First-principles data

[PBEsol] niobium phosphide (NbP) (I41md), (110) plane strained biaxially by -1.5%: lowest optical-branch frequency at the BZ center (negative for an imaginary mode) = 188.0 cm⁻¹
[GFN1-xTB (tight binding)] Ti4VCN4 (R3m), +1.5% biaxial strain in the (0001) plane, other dimensions held: elastic strain energy = 8.117 meV/atom, mean in-plane normal stress in the tension-positive convention = 8.042 GPa
[r²SCAN] Mo2NbN3 (P63/mmc): cell volume per atom = 10.3 Å^3/atom
[PBE] cubic perovskite calcium titanate: cell volume per atom = 11.7 Å^3/atom; vs experimental value: CaTiO3 (Pnma): volume = 11.17 Å³/atom (diffraction)
[PBE] CaGe2 (P-3m1) (remark: without LO-TO splitting): highest optical phonon frequency at Γ = 222 cm⁻¹
[WC] Bi2Ca (Cmcm): electronic DOS in a window of about ±0.2 eV centered on the Fermi energy = 0.396 states/eV per atom
[PBEsol] LuNbO4 (P-4m2), at 12 GPa (remark: doubtful): lattice parameter a = 3.475 Å, cell length c = 5.098 Å, mean nearest-neighbour (NN) spacing = 2.051 Å, avg. NN distance at the Lu site (4 neighbors) = 2.102 Å
[HSEsol] Y3GaP4 (Pm-3m): calculated band-gap energy = 0.00 eV
[PBEsol] CoRu2Mn (P3m1), fixed MnFe2Co cell: electronic DOS in a window of about ±0.2 eV centered on the Fermi energy = 0.934 states/eV per atom, ⟨vF⟩ = 3.958 10⁵ m/s
[revTPSS] zirconium silicate (ZrSiO4) (P321): directionally averaged hole effective mass (harmonic mean) = 1.511 mₑ
[r²SCAN] cubic tungsten trioxide: calculated Eg (direct) = 2.037 eV; vs experimental value: WO3 (P21/c): smallest direct gap = 3.5 eV (direct optical gap, photoelectrochemical)
[LDA] GaAlNP (P3m1), +2% biaxial strain in the (0001) plane: lowest optical-branch frequency at the BZ center (negative for an imaginary mode) = 115.9 cm⁻¹